Computed values

Calculations on CuFSSr in P4/nmm, tetragonal ([001] axis strained uniaxially by -3.6%) with HSE06 yield a calculated band-gap energy of 2.94 eV. Measurements on unstrained CuFSSr (P4/nmm) find a band gap of 3.1 eV. With rMGGAC, we obtain for C7H8N4Se in P21, monoclinic a calculated band-gap energy of 2.61 eV. Calculations on Tl2ZnF4 in I4/mmm (-2% biaxial strain in the (001) plane) with HSE06 yield a calculated band-gap energy of 4.79 eV. Calculations on MgS in P3m1, trigonal with HISS+SOC yield a calculated band-gap energy of 5.07 eV. With HSE06, we obtain for HfO2TiZr2 in P1, triclinic (external pressure of 3 GPa) a calculated band-gap energy of 0.00 eV. Calculations on Rh3Ni3Ru2Al8 in P4/mmm (+0.5% biaxial strain in the (001) plane) with HSE06 yield a calculated band-gap energy of 0.00 eV. Calculations on CV2 in P-3m1, trigonal ([0001] axis strained uniaxially by -2.4%) with HSE06 yield a calculated band-gap energy of 0.00 eV. In the lab, unstrained VC0.5 (alloy, orthorhombic, Pbcn) shows a band gap of 0 eV (a metal, no gap). Calculations on Au3Mg4Sb in I4/mmm, tetragonal with HSE12s yield a calculated band-gap energy of 0.00 eV. Calculations on HfS3 in Cmcm, orthorhombic with DD-RSH-CAM yield a calculated band-gap energy of 1.97 eV. Measurements on HfS3 (monoclinic P2_1/m, P21/m) find a band gap of 2.45 eV (single crystal, UV-VIS absorption). Calculations on WS3 in P21/c with HSE06 yield a calculated band-gap energy of 1.46 eV. With HSE06, we obtain for InN in F-43m (+6.75% shear strain between [110] and [001]) a calculated band-gap energy of 0.36 eV. As measured, unstrained InN (zincblende, F-43m) has a band gap of 0.61 eV (direct). With PBEsol, we obtain for PrSCl in P4/nmm a calculated band-gap energy of 0.00 eV. Calculations on CsRbCa2P2 in P4mm with HSE06 yield a calculated band-gap energy of 2.24 eV. With HSE06, we obtain for NZn6 in P-31m, trigonal (at the lattice parameters of Cr6N) a calculated band-gap energy of 0.00 eV. With PBEsol, we obtain for AlBiS in Cmc21 (-2% biaxial strain in the (001) plane) a calculated band-gap energy of 0.00 eV. With HSE12, we obtain for BrPdS in C2/m, monoclinic a calculated band-gap energy of 1.71 eV.